## Al2NP (P4/mmm)
PBEsol results
volume: 12.4 A^3/atom

## ordered CdS0.5Te0.5 (P3m1), +3% biaxial strain in the (0001) plane, other dimensions held
B3LYP results
calculated lowest direct bandgap: 1.104 eV

## Zr2Nb2MoC5 (R-3m)
PBEsol results
DOS within ~0.2 eV of EF: 0.329 states/eV per atom

## delta-NbN
PBEsol results
remark: without LO-TO splitting
highest-frequency Γ mode without LO–TO splitting: 407 1/cm

## AlGaCu2O4 (P2/m)
SevenNet-0 (machine-learned potential) results
heat of formation: -1.73 eV per atom

## delta′-Ti2N (I4_1/amd)
AM05 results
DOS within ~0.2 eV of EF: 0.418 states/eV per atom

## MnPd2Co2 (R3m), +2.4% biaxial strain in the (0001) plane
PET-OMat-S (machine-learned potential) results
ΔE vs. the undeformed cell: 11.68 meV atom⁻¹
mean in-plane stress σ∥ (positive = tensile): 5.715 GPa

## Fe3SeO6 (R3)
PBEsol results
volume: 10.6 A^3/atom

## VTa3C4 (P2_1/m), +1% biaxial strain in the (001) plane
PET-OMAD-S (machine-learned potential) results
volume: 10.6 A^3/atom

## MoSnInYS8 (I-4m2)
LDA results
remark: doubtful: it includes the strain energy of another functional's geometry
heat of formation: -0.67 eV per atom

## ordered SnS0.5Se0.5, two-dimensional crystal
LDA results
calculated band-gap energy: 0.85 eV

## Au2CuSn3 (C2/m), -3.6% biaxial strain in the (100) plane, other dimensions held
r²SCAN results
avg. NN distance rNN: 2.639 Å
shortest center-to-vertex distance in the Au coordination polyhedron: 2.588 Å
distance from Au to its farthest first-shell neighbor: 2.846 Å

## GeSi2O6 (C222), at 12 GPa
PBE results
effective mass of electrons: 0.57 m0

## AlTaTiC (P-3m1), -1.5% biaxial strain in the (0001) plane
PBEsol results
strain along the (0001) plane normal: 0.891 %

## TaGe2 (P6_222), -1.5% uniaxial strain along [0001]
optB88-vdW results
volume: 16.6 A^3/atom
observed: unstrained TaGe2 (P6222): volume 15.79 Å³/atom (diffraction)

## ordered In0.25Ga0.75P (P3m1)
r²SCAN results
elastic modulus C33: 184.4 GPa
elastic modulus C44: 39.69 GPa
Poisson's ratio νH in the Hill approximation: 0.248
HV (empirical estimate): 7.364 GPa
longitudinal sound speed in the polycrystalline material: 5.814 km s⁻¹
transverse sound velocity vt of the polycrystalline aggregate: 3.365 km s⁻¹